[DFT-PBEsol] Ta2Ti2C3 (space group C2/m), (001) surface, 10.4 Å thick: density of states within about 0.2 eV of the Fermi level = 0.544 states/eV per atom
[DFT-HSE06] PdTe (space group R3m), (11-20) surface, 22.1 Å thick: density of states within about 0.2 eV of the Fermi level = 0.293 states/eV per atom
[DFT-PBEsol] Ir2Si (space group Pnma), (100) surface, 7.9 Å thick: density of states within about 0.2 eV of the Fermi level = 0.802 states/eV per atom
[DFT-PBEsol] ThCr2Si2-type Co2NdP2: density of states within about 0.2 eV of the Fermi level = 1.704 states/eV per atom, spin polarisation near the Fermi level = 74.44 %, largest spin moment on one atom = 3.103 μB [observed: ordered moment 2.78 μB (for Nd, 2 K, neutron powder diffraction)]